First-principles data

Si₅C₃Ge₂ in I4̄m2
functional: LAK
density of states within about 0.4 eV of the Fermi energy: 0.084 states/eV per atom

molybdenum mononitride in P6₃/mmc, sulfur incorporated on the nitrogen sublattice (S(N)), 1/16 substitution
functional: GGA-PBEsol
density of states within about 0.4 eV of the Fermi energy: 0.439 states/eV per atom

BaAl₄ in I4/mmm, neutral barium-site vacancy (V(Ba)), 25-atom simulation cell, +1.5% equibiaxial strain parallel to (001)
functional: revPBE+D3(BJ)
density of states within about 0.4 eV of the Fermi energy: 0.314 states/eV per atom

TiTaSi4 in F222, neutral Ti-on-Ta antisite, 36-atom cell
functional: r²SCAN
density of states within about 0.4 eV of the Fermi energy: 0.259 states/eV per atom

Ti₄BNS₂ in P3̄m1, carbon incorporated on the nitrogen sublattice (C(N)), 1/4 substitution
functional: GGA-PBEsol
density of states within about 0.4 eV of the Fermi energy: 0.310 states/eV per atom

rock-salt ZrN in Fm-3m, neutral C interstitial, 54-atom cell
functional: GGA-PBE
density of states within about 0.4 eV of the Fermi energy: 0.309 states/eV per atom

Ti5C2N3 in C2/m, B substituting for N (site 1 of 2), 11.1% B
functional: LDA
density of states within about 0.4 eV of the Fermi energy: 0.314 states/eV per atom

aluminium in C2/m
functional: GGA-PBE
density of states within about 0.4 eV of the Fermi energy: 0.406 states/eV per atom
directionally averaged bare plasma frequency: 12.41 eV
ρ × λ (directional average): 5.066 10⁻¹⁶ Ω m²
expt.: Al (Fm-3m): plasma energy = 14.76 eV (Drude fit to measurements, epsilon infinity taken as 1), product of resistivity and mean free path = 7.6 10⁻¹⁶ Ω m² (single crystal, by Fuchs' model, residual resistivity against thickness)

Pd₃PtGe₂Si₂ in Cm
functional: LDA
density of states within about 0.4 eV of the Fermi energy: 0.263 states/eV per atom
energy relative to the composition-weighted average of Pd₂GeSi and Pt₂GeSi in their Cm forms: -8.858 meV atom⁻¹

NbRh in P4/mmm, zirconium incorporated on the niobium sublattice (Zr(Nb)), 1/16 substitution
functional: LDA
density of states within about 0.4 eV of the Fermi energy: 0.870 states/eV per atom

Ag3Cu3Sn2 in Pmm2, In substituting for Sn (site 2 of 2), 25% In
functional: rev-vdW-DF2
remark: doubtful
density of states within about 0.4 eV of the Fermi energy: 0.246 states/eV per atom

Ta3Te5S, sheet
functional: GGA-PBEsol
density of states within about 0.4 eV of the Fermi energy: 0.561 states/eV per atom

Nb2AsP in Imm2, neutral Nb vacancy (next to 2 As and 4 P), 36-atom cell
functional: r²SCAN
density of states within about 0.4 eV of the Fermi energy: 0.420 states/eV per atom

HfNbO₄ in P4̄m2
functional: RPBE
remark: doubtful
density of states within about 0.4 eV of the Fermi energy: 0.525 states/eV per atom

Ti₄MoN₅ in C2/m, neutral titanium-site vacancy (V(Ti)) (site 1 of 2), periodic cell with 30 atoms
functional: GGA-PBEsol
density of states within about 0.4 eV of the Fermi energy: 0.360 states/eV per atom

Cu3Au-type Ag₃Au
functional: GGA-PBEsol
density of states within about 0.4 eV of the Fermi energy: 0.269 states/eV per atom
arithmetic mean of the Voigt and Reuss shear moduli: 35.68 GPa
E_VRH: 98.23 GPa
ΔE_mix vs. Fm3̄m Au and Fm3̄m Ag: -45.74 meV atom⁻¹

HfZr₂TiSi₄ in Pm, tungsten incorporated on the zirconium sublattice (W(Zr)) (site 1 of 2), 1/8 substitution
functional: LDA
density of states within about 0.4 eV of the Fermi energy: 0.378 states/eV per atom

rock-salt niobium(IV) carbide, silicon incorporated on the carbon sublattice (Si(C)), x_Si = 25%
functional: WC
density of states within about 0.4 eV of the Fermi energy: 0.441 states/eV per atom

NaPt₃B in P6/mmm, selenium incorporated on the boron sublattice (Se(B)), x_Se = 25%
functional: rev-vdW-DF2
density of states within about 0.4 eV of the Fermi energy: 0.340 states/eV per atom

Fe₅CoRhPd₃ in P4mm
functional: PW91
density of states within about 0.4 eV of the Fermi energy: 0.911 states/eV per atom
spin polarization near E_F: -51.68 %
largest atomic spin magnetic moment: 3.102 μ_B

Hf₂SSeTe₂ in Cm, chlorine incorporated on the sulfur sublattice (Cl(S)) (site 2 of 2), 1/4 substitution
functional: PBE+D3(BJ)
density of states within about 0.4 eV of the Fermi energy: 0.241 states/eV per atom

Ga₂ScInN₄ in Pmmm
functional: PW91
density of states within about 0.4 eV of the Fermi energy: 0.064 states/eV per atom

SrAg₄Sb₂ in R3̄m, cadmium incorporated on the silver sublattice (Cd(Ag)) (14-fold site), x_Cd = 6.25%
functional: r²SCAN
density of states within about 0.4 eV of the Fermi energy: 0.158 states/eV per atom

YSc2N3 in P-3m1, neutral Sc vacancy, 24-atom cell
functional: GGA-PBEsol
density of states within about 0.4 eV of the Fermi energy: 0.357 states/eV per atom